* tetragonal strontium hafnate, -1.5% (001) biaxial strain: DFT-PBEsol V/N 13 Å^3/atom
* GaAlNP (P3m1, no. 156): r2SCAN+rVV10 V/N 15 Å^3/atom
* TaMoSe2Te2 (P3m1): DFT (LDA) V/N 22 Å^3/atom
* Al$_{2}$NP (R3m, no. 160), +2% (0001) biaxial strain: PET-OMat-S+D3(BJ) (machine-learned potential) (remark: without LO-TO splitting) highest-frequency Γ mode without LO–TO splitting 643 cm⁻¹
* Cs2AuCuO2 (C2/m): DFT-PBEsol lowest optical phonon frequency at Γ (imaginary shown as negative) 30.59 cm⁻¹
* Ge5Si (P3m1), +2.25% biaxial strain in the (11-20) plane: GFN1-xTB (tight binding) lowest optical phonon frequency at Γ (imaginary shown as negative) 50.63 cm⁻¹
* Cu$_{3}$PTe$_{4}$ (I-42m, no. 121), -1% (100) biaxial strain: DFT-r2SCAN V/N 25 Å^3/atom
* hexagonal sodium antimonide: DFT-PBE Hill shear modulus 12.10 GPa, isotropic Young's modulus in the Voigt–Reuss–Hill (VRH) scheme 30.12 GPa, C$_{11}$ 41.41 GPa, C$_{12}$ 14.86 GPa, C$_{13}$ 4.52 GPa
* YMn3Fe4O12 (Immm): DFT-r2SCAN net magnetization 0.2 Bohr magnetons per atom
* CaMg$_{2}$AsBi (P3m1, no. 156): DFT-PBE formation energy from the elements -0.7 eV/atom
* Ca$_{2}$In$_{2}$O$_{5}$ (Ima2, no. 46), (001)-plane biaxial strain: +1%, cell clamped out of plane: DFT-PBE strain energy E$_{s}$ 2.178 meV per atom, mean in-plane stress (negative in compression) 2.373 GPa
* Ga$_{2}$Al$_{3}$P$_{4}$As (R3m, no. 160): LAK (remark: doubtful: it includes the strain energy of another functional's geometry) formation energy from the elements -0.6 eV/atom
* ordered MoS$_{0.5}$Se$_{1.5}$ (P-6m2, no. 187): HSEsol calculated smallest valence-to-conduction band gap at the same k-point 1.305 eV
* BaCaVO$_{4}$ (I4mm, no. 107): DFT (LDA) length of lattice vector a 3.790 Å, c lattice constant 12.63 Å, crystal density 5.350 g/cm^3, mean nearest-neighbor separation 2.080 Å
* Sn$_{2}$WSiO$_{8}$ (R3m, no. 160), pressurized to 2 GPa: WC effective mass of electrons 0.57 m_e
* rhombohedral NiSnI6 (R3, No. 146): DFT (LDA) lowest optical phonon frequency at Γ (imaginary shown as negative) 51.50 cm⁻¹
* MnVAsP (P3m1), at 1.5 GPa: DFT-PBEsol electronic density of states near the Fermi level (within about 0.2 eV) 0.698 states/eV per atom, mean Fermi velocity ⟨v$_{F}$⟩ 2.281 10⁵ m/s, spin polarisation in the vicinity of the Fermi level 1.17 %, highest spin magnetic moment among all atomic sites 1.778 Bohr magnetons
* HfZrSnS$_{6}$, 2D slab: DFT-HSE06 calculated bandgap energy 1.5 eV
* SnSi$_{3}$C$_{2}$Ge$_{2}$ (P3m1, no. 156): DFT-PBE electronic density of states near the Fermi level (within about 0.4 eV) 0.250 states/eV per atom
* Li$_{2}$NbOsS$_{6}$ (R3, no. 146): DFT-PBE formation energy from the elements -0.6 eV/atom
* LiAuAgAl (F-43m): PET-OMat-S (machine-learned potential) V/N 16 Å^3/atom
* W$_{3}$MoSe$_{6}$Te$_{2}$ (Pm, no. 6): rev-vdW-DF2 length of lattice vector a 5.809 Å, b lattice parameter 3.360 Å, c lattice constant 13.46 Å, crystal density 8.703 g/cm^3, mean nearest-neighbor separation 2.576 Å, interaxial angle β in the conventional cell 90.02 deg
* antifluorite diiridium phosphide: WC calculated bandgap energy 0.0 eV
* BiSbS$_{3}$ (Cc, no. 9): HSE06@PBE calculated smallest valence-to-conduction band gap at the same k-point 2.256 eV
* rhombohedral antimony (R-3m, no. 166), pressurized to 2 GPa: LDA+SOC (remark: doubtful) electronic density of states near the Fermi level (within about 0.2 eV) 0.091 states/eV per atom
* Ge6SSe2Te3 (C2/m), at 6 GPa: vdW-DF-cx V/N 22 Å^3/atom
* SiGe (Pm), -1% biaxial strain in the (001) plane: HSE06@PBE calculated smallest valence-to-conduction band gap at the same k-point 0.927 eV
* Sr$_{2}$VSnS$_{6}$ (P-3m1, no. 164): DFT-PBEsol formation energy from the elements -1.1 eV/atom
* ScTaO4 (P-4m2): DFT-PBE length of lattice vector a 3.514 Å, c lattice constant 5.247 Å, crystal density 7.428 g/cm^3, mean nearest-neighbor separation 2.019 Å, shortest interatomic distance involving Ta 1.979 Å
* lanthanum disilicide (P6/mmm, no. 191): DFT-PBEsol lowest optical phonon frequency at Γ (imaginary shown as negative) 91.66 cm⁻¹
* CaH$_{2}$GeO$_{4}$ (I-42d, no. 122), pressurized to 9 GPa: HSE06@PBE calculated bandgap energy 6.6 eV
* Heusler Co2FeGe (Fm-3m): DFT-PBEsol formation energy from the elements -0.2 eV/atom [measured: formation enthalpy = -46.39 kJ/mol (powder, 298 K, high-temperature direct synthesis calorimetry)]